compound	space group	theory	result	experiment
Cd1 F2	No. 136	hybrid DFT (HSE06)	calculated least direct gap 4.97 eV	Cd1 F2 (Fm-3m): smallest direct gap = 8.4 eV
Al3 Ge3 La5 O18	No. 2	hybrid DFT (HSE06)	calculated least direct gap 4.90 eV; density 6.55 g/cm³; energy above competing phases 69 meV/atom	-